Simulation summary

Within r2SCAN+rVV10, tetragonal Ag$_{2}$MnSnS$_{4}$ (I$\bar{4}$2m) is found to have a maximum atom-resolved spin moment of 4.343 μ_B.

Within HSE06, LaFeF6 (Fm-3m) (+0.8% biaxial strain in the (110) plane) is found to have a maximum atom-resolved spin moment of 4.293 μ_B, an elastic strain energy of 0.927 meV/atom and an avg. in-plane stress (+ = tension) of 0.948 GPa.

orthorhombic Mn$_{7}$S$_{3}$Te$_{4}$ (Imm2) (at the lattice parameters of Zn$_{7}$S$_{3}$Te$_{4}$) was studied in HISS, where its maximum atom-resolved spin moment equals 4.623 μ_B.

Within HSE12, Mg3Mn3Se4Te2 (P3m1) (on the lattice of Mg3Zn3Se4Te2) is found to have a maximum atom-resolved spin moment of 4.555 μ_B.

the sodium ruthenium fluoride NaRuF6 (No. 148) (-0.5% biaxial strain in the (0001) plane) was studied in PBEsol (remark: doubtful: it relaxed to a cell whose proportions differ from the given one's by over 8%), where its maximum atom-resolved spin moment equals 1.723 μ_B, its elastic strain energy equals 0.019 meV/atom and its avg. in-plane stress (+ = tension) equals -0.023 GPa.

Within r²SCAN, tetragonal Sr$_{2}$CrO$_{2}$Cl$_{2}$ (I4/mmm) (remark: not the ground state) is found to have a maximum atom-resolved spin moment of 3.171 μ_B.

Within MGGAC, cubic Ba$_{2}$RuInO$_{6}$ (Fm$\bar{3}$m) (biaxially strained by +1.5% in the (111) plane) (remark: not the ground state) is found to have a maximum atom-resolved spin moment of 2.139 μ_B.

Within PBEsol+U, spinel nickel germanate is found to have a maximum atom-resolved spin moment of 1.784 μ_B. Experimentally, it has an ordered moment of 2.2 μB (spinel, for Ni, neutron diffraction).

Cs2NaFeCl6 double perovskite (Fm-3m) was studied in PBEsol+SOC, where its maximum atom-resolved spin moment equals 3.865 μ_B and its maximum magnitude of the site-projected orbital moment equals 0.034 μ_B. When Cs2NaFeCl6 (Fm-3m) is measured, the ordered moment is 3.4 μB (for Fe, 1.5 K, neutron powder diffraction).

tetragonal Rb$_{2}$RuClBr$_{5}$ (I4mm) (at the lattice parameters of Cs$_{2}$RuClBr$_{5}$) was studied in HSE06, where its maximum atom-resolved spin moment equals 1.563 μ_B.

rhombohedral AgErS$_{2}$ (R$\bar{3}$m) was studied in r²SCAN, where its maximum atom-resolved spin moment equals 2.885 μ_B.

trigonal MoCdInF$_{6}$ (P312) was studied in CAM-B3LYP, where its maximum atom-resolved spin moment equals 2.598 μ_B.

Within vdW-DF-cx, tetragonal Mg$_{3}$Sc$_{4}$Ir (P4/mmm) (remark: doubtful) is found to have a maximum atom-resolved spin moment of 0.001 μ_B.

Within PBEsol, magnetite (iron(II,III) oxide) (Fd$\bar{3}$m) (at 15 gigapascals) (remark: doubtful: the run may have ended in a false, metastable or unconverged electronic or spin state) is found to have a maximum atom-resolved spin moment of 3.050 μ_B. As measured, Fe3O4 (Fd-3m) at ambient pressure has an ordered moment of 3.82 μB (single crystal, for Fe, 298 K, A (tetrahedral) site, 1.2% Ti, room temperature uncertain).

Within PBEsol+U, rhombohedral SbCrF$_{6}$ (R$\bar{3}$) is found to have a maximum atom-resolved spin moment of 2.902 μ_B.

Within PBEsol+SOC, cubic Eu$_{2}$FeH$_{6}$ (Fm$\bar{3}$m) (biaxially strained by +1% in the (001) plane, cell otherwise fixed) is found to have a maximum atom-resolved spin moment of 6.513 μ_B and a maximum magnitude of the site-projected orbital moment of 0.381 μ_B.